Within PET-OMAD-S (machine-learned potential), RhTa [No. 51] is found to have a K0 of 238 GPa.
Within MACE-MPA-0 (machine-learned potential), IrMn7 [No. 225] is found to have a K0 of 144 GPa.
V11Mo [Immm] was studied in SevenNet-l3i5 (machine-learned potential), where its K0 equals 183 GPa.
AgBiSr [No. 187] was studied in PET-MAD-S 1.6 (machine-learned potential), where its K0 equals 39 GPa.
Within PBEsol, InN5Sc4 [No. 87] is found to have a K0 of 205 GPa.
Within PET-OMat-S (machine-learned potential), Cl3GeRb [No. 148] is found to have a K0 of 4 GPa.
Cs3KRb2Te6 [No. 44] was studied in SevenNet-l3i5 (machine-learned potential) (remark: doubtful: it relaxed to a cell whose proportions differ from the given one's by over 8%), where its K0 equals 7 GPa.
Within PET-OMat-S (machine-learned potential), Cd8S5Se2Te [No. 156] is found to have a K0 of 48 GPa.
Within PBEsol, Hf8Ru3Au [P4/mmm] is found to have a K0 of 158 GPa.
GeIn4Sb2Se [No. 121] was studied in PBEsol, where its K0 equals 44 GPa.
AlO6ScY2 [No. 12] was studied in SevenNet-0+D3(BJ) (machine-learned potential), where its K0 equals 171 GPa.
Ga2Se3S2 [Cm] was studied in r2SCAN, where its K0 equals 24 GPa.
Within HSE06, AuPtSn6 [No. 148] is found to have a K0 of 66 GPa.
Within PBEsol, CuSb3Ti2 [No. 115] (lattice parameters set to CuTa2Sb3 values) is found to have a K0 of 103 GPa.
Within rev-vdW-DF2, MgGeO3 [P21/m] is found to have a K0 of 60 GPa. When MgGeO3 (R-3) is measured, the bulk modulus is 180 GPa (single crystal, high-pressure single-crystal X-ray diffraction).
Within PET-OMat-S+D3(BJ) (machine-learned potential), half-Heusler NiPbTi is found to have a K0 of 123 GPa.